DFT results

When AlVW2O10 [P-4] is calculated with r2SCAN, the mean atomic volume is 12.8 Å³ per atom.
When Cs3Sc8Th3S16 [R-3m] is calculated with PBEsol, the mean atomic volume is 23.3 Å³ per atom.
We ran r2SCAN on Ir4SnSb3 [Pmm2] and found that its mean atomic volume is 19.5 Å³ per atom.
When Sr3SiO [P63/m] is calculated with HSE06, the mean atomic volume is 26.0 Å³ per atom. In experiments on Sr3SiO (Pnma), the volume is 25.54 Å³/atom (diffraction).
When Bi2HgO4 [P-1] is calculated with r2SCAN+rVV10, the mean atomic volume is 17.4 Å³ per atom.
When Ba4O3 [R-3m] is calculated with rev-vdW-DF2, the mean atomic volume is 25.7 Å³ per atom.
When Ce2AsO2 [Pnma] is calculated with r2SCAN, the mean atomic volume is 18.5 Å³ per atom.
We ran r2SCAN+rVV10 on LiYS2 [R-3m] and found that its mean atomic volume is 20.1 Å³ per atom.
When Zn3(OH)2S2 [Fdd2] is calculated with r2SCAN+rVV10, the mean atomic volume is 13.8 Å³ per atom.
We ran r2SCANh on Lu14AgBi16InO48 [P1] and found that its mean atomic volume is 15.3 Å³ per atom.
When NaSi10As4 [C2/m] is calculated with r2SCAN, the mean atomic volume is 22.6 Å³ per atom.
We ran PBEsol on ZnTeO4 [P2/c] and found that its mean atomic volume is 11.2 Å³ per atom.
When CoNi2 [Immm] is calculated with r2SCAN, the mean atomic volume is 10.5 Å³ per atom.
We ran HSE06 on Ba3Ti2Nb2O12 [Pn-3m] and found that its mean atomic volume is 13.3 Å³ per atom.
We ran r2SCAN+U on NiAl3V4O16 [P-1] and found that its mean atomic volume is 10.9 Å³ per atom.
When LiZn2AlS4 [Pc] is calculated with r2SCAN, the mean atomic volume is 19.6 Å³ per atom.
When BaLu2Se4 [Cmcm] is calculated with r2SCAN, the mean atomic volume is 28.1 Å³ per atom. As measured, BaLu2Se4 (Pnma) has a volume of 27.54 Å³/atom (293 K, diffraction).
When Mg15Si [P-6m2] is calculated with r2SCAN, the mean atomic volume is 21.8 Å³ per atom.
We ran r2SCAN+rVV10 on SrPbSe2 [R-3m] and found that its mean atomic volume is 29.9 Å³ per atom.
We ran BEEF-vdW on Y5Th3O13 [R-3] and found that its mean atomic volume is 15.7 Å³ per atom.
When Sr6CuFe2WO14 [C2] is calculated with r2SCAN+U, the mean atomic volume is 12.9 Å³ per atom.
When Hf9Ta7N24 [Pm] is calculated with r2SCAN, the mean atomic volume is 10.5 Å³ per atom.
When Sr10O(AsO4)6 [P-6] is calculated with r2SCAN, the mean atomic volume is 15.9 Å³ per atom.
We ran r2SCAN on alpha-ZrPt and found that its mean atomic volume is 19.1 Å³ per atom. Measurements on ZrPt (Pm-3m) find a volume of 18.13 Å³/atom (diffraction).